DFT results

1. Ni12LaB6 [Cmc2_1]: r2SCAN+rVV10 spin moment of Ni 0.00 μB
2. L21 AlHfNi2: HSE06 spin moment of Ni 0.26 μB
3. O'3-NiNaO2: revTPSS spin moment of Ni 0.76 μB; vs experiment: ordered moment 1 μB (monoclinic Jahn-Teller distorted layered structure, powder, for Ni, neutron diffraction)
4. NiPS3 [C2/m]: HSE06 spin moment of Ni 1.56 μB; vs experiment: ordered moment 1.05 μB (monoclinic layered honeycomb, for Ni, quoted from earlier experiment)
5. Cr2NiO4 [Fd-3m]: rev-vdW-DF2 spin moment of Ni 1.26 μB, spin moment of Cr 2.23 μB; vs experiment: Cr2NiO4 (Fddd): ordered moment 1.83 μB (for Ni, 2 K, neutron powder diffraction), ordered moment 1.49 μB (for Cr, 2 K, neutron powder diffraction)